* RuTa₅ in Cmmm, (010) face, 6.8 Å thick layer: LDA density of states within about 0.2 eV of the Fermi level 1.075 states/eV per atom
* K4H4SeS3 in P1: r²SCAN mean electron effective mass 0.50 m_e
* Nb₃Sc₂C₄ in C2/m: r2SCAN+SOC density of states within about 0.4 eV of the Fermi level 0.324 states/eV per atom
* GaY₈Sb₃Te₄ in R3̄m, neutral Bᵢ, 32-atom supercell: LDA density of states within about 0.4 eV of the Fermi level 0.342 states/eV per atom
* ScMn2Ga4 in I4/mmm, (101) surface, 4.0 Å film: r²SCAN net magnetic moment 1.13 μB/atom
* RuWTaTi in P4mm, (110) face, 17.7 Å thick layer: GGA-PBEsol density of states within about 0.2 eV of the Fermi level 0.784 states/eV per atom
* ZrPbK₂Te₄ in P2/m, Ti_{Zr}, on 1 of 4 sublattice sites: HSE06 calculated widest gap near the Fermi level 0.627 eV, calculated gap between filled and empty levels 0.627 eV
* TlHfSe2Cl in P21/m, (001) surface, 8.5 Å film: N12 electron affinity 4.29 eV
* Co₃Si in P6₃/mmc: LDA density of states within about 0.4 eV of the Fermi level 1.382 states/eV per atom
* Ti₆HfSiC₄ in P6̄m2, neutral Va_{Ti} (site 3 of 3), 48-atom supercell: HSE06 density of states within about 0.4 eV of the Fermi level 0.324 states/eV per atom
* In7P2As3Sb2 in Cm, Fe substituting for In (site 1 of 7), 1 in 21: r²SCAN lattice constant a 7.521 Å, lattice constant b 4.337 Å, lattice constant c 25.15 Å, mean distance from the doped site to its 4 nearest neighbours 2.539 Å, change in volume per atom -1.320 %
* TaNbMo2 in P4/mmm: r²SCAN density of states within about 0.4 eV of the Fermi level 0.700 states/eV per atom
* CrPS4 in C2/m: r²SCAN largest spin moment on one atom 2.992 μB; vs measured: ordered moment 2.8 μB (for Cr, give or take 0.1, at 3 K, by neutron diffraction, on a powder)
* Ba4Nb2O9 in P63/m, Sn substituting for Nb, 1 in 4: r²SCAN net spin moment of the cell 1 μB, largest spin moment on one atom 0.194 μB
* AgBrCl, neutral Va_{Ag} in a sheet, 36-atom cell, μi = μi(pure element): LDA (remark: doubtful: it includes the strain energy of another functional's geometry) formation energy 1.71 eV
* scandium oxyiodide in C2/m, freestanding sheet, layer count 1: LDA calculated smallest direct gap 1.870 eV
* GaCaSrSi in Amm2: LDA density of states within about 0.4 eV of the Fermi level 0.436 states/eV per atom
* GaMn₂Ta in Fm3̄m, Nb_{Ta}, on 1 of 8 sublattice sites: r²SCAN substitution energy -0.16 eV
* WTiN₂ in P3m1: r2SCAN+SOC density of states within about 0.4 eV of the Fermi level 0.565 states/eV per atom
* Zr2MoAu in P4/mmm, (110) surface, 9.6 Å film: optB88-vdW density of states within about 0.2 eV of the Fermi level 0.911 states/eV per atom
* IrLa₂Ca in R3̄m, (112̄0) face, 6.2 Å thick layer: optB88-vdW (remark: doubtful: it includes the strain energy of another functional's geometry) surface energy 1.04 J/m2
* Pt₂SnSSe₅ in P3m1: rVV10 density of states within about 0.4 eV of the Fermi level 0.204 states/eV per atom
* PdTa₄ in Fmmm, (001) face, 11.1 Å thick layer: r²SCAN density of states within about 0.2 eV of the Fermi level 0.950 states/eV per atom
* copper diphosphide in P2₁/c, (001) face, 10.3 Å thick layer: MACE-MPA-0 (machine-learned potential) surface energy 0.88 J/m2